Al4PSbAs2 (Pm)
functional: RPBE
mean atomic volume: 24.9 Å³ per atom

CaBeZnGe2 (P4/nmm)
functional: PET-MAD-S 1.6 (machine-learned potential)
mean atomic volume: 17.3 Å³ per atom

PtCuAl4 (I422)
functional: PET-OMAD-S (machine-learned potential)
mean atomic volume: 15.2 Å³ per atom

Y4CaCdSe8 (F-43m)
functional: LDA
mean atomic volume: 28.1 Å³ per atom

RuSe2 (Pnnm)
functional: MACE-MPA-0 (machine-learned potential)
mean atomic volume: 18.9 Å³ per atom
experimental value: RuSe2 (Pa-3): volume = 17.42 Å³/atom (diffraction)

Ti2CN (P4/mmm)
functional: PW91
mean atomic volume: 9.9 Å³ per atom

SnO2 (P3121)
functional: MACE-MPA-0+D3(BJ) (machine-learned potential)
mean atomic volume: 15.8 Å³ per atom
experimental value: SnO2 (P42/mnm): volume = 11.91 Å³/atom (diffraction)

SnGeSeTe (Amm2)
functional: PET-OMAD-S (machine-learned potential)
mean atomic volume: 26.3 Å³ per atom